1. tetragonal Sr₃SiO₅ (tristrontium silicate) (space group P4/ncc, no. 130): r2SCAN0 average volume per atom 14.3 Å³ per atom [measured: volume = 14.44 Å³/atom (diffraction)]
2. MnFe (space group P4/mmm): r²SCAN average volume per atom 12.7 Å³ per atom
3. tetragonal SrPtH₄ (space group P4/mmm, no. 123): r2SCAN+rVV10 average volume per atom 12.7 Å³ per atom
4. hexagonal CaCuZn₄ (space group P6̄m2, no. 187): PBEsol average volume per atom 16.2 Å³ per atom
5. rhombohedral BaSrSiO₃(CN₂) (space group R3c, no. 161): PBE0 average volume per atom 17.3 Å³ per atom
6. tetragonal TaSiAs (space group P4/nmm, no. 129): r²SCAN average volume per atom 16.1 Å³ per atom [measured: volume = 16.03 Å³/atom (diffraction)]
7. monoclinic Sn(NH₃)Br₂ (space group Cm, no. 8): rev-vdW-DF2 average volume per atom 19.0 Å³ per atom
8. monoclinic SnAs₂ (space group C2/m, no. 12): r²SCAN average volume per atom 27.1 Å³ per atom
9. cubic indium arsenide (space group F4̄3m, no. 216): r2SCAN+rVV10 average volume per atom 28.1 Å³ per atom [measured: volume = 27.79 Å³/atom (diffraction)]
10. rhombohedral CeInNSe₂ (space group R3̄m, no. 166): r²SCAN average volume per atom 22.7 Å³ per atom
11. Ca2MoO5 (space group C2): HSE06 average volume per atom 15.1 Å³ per atom
12. CaO2 (space group Cmce): r²SCAN average volume per atom 12.6 Å³ per atom
13. cubic Nb₂Ru₆B (space group Fm3̄m, no. 225): r²SCAN average volume per atom 13.7 Å³ per atom
14. cubic RhPdBe₂ (space group Fm3̄m, no. 225): PBEsol average volume per atom 10.6 Å³ per atom
15. rhombohedral Fe₄CoGe₂ (space group R3̄m, no. 166): r²SCAN average volume per atom 12.1 Å³ per atom
16. tetragonal Sn₄O₇ (space group P4₂/m, no. 84): r²SCAN average volume per atom 13.4 Å³ per atom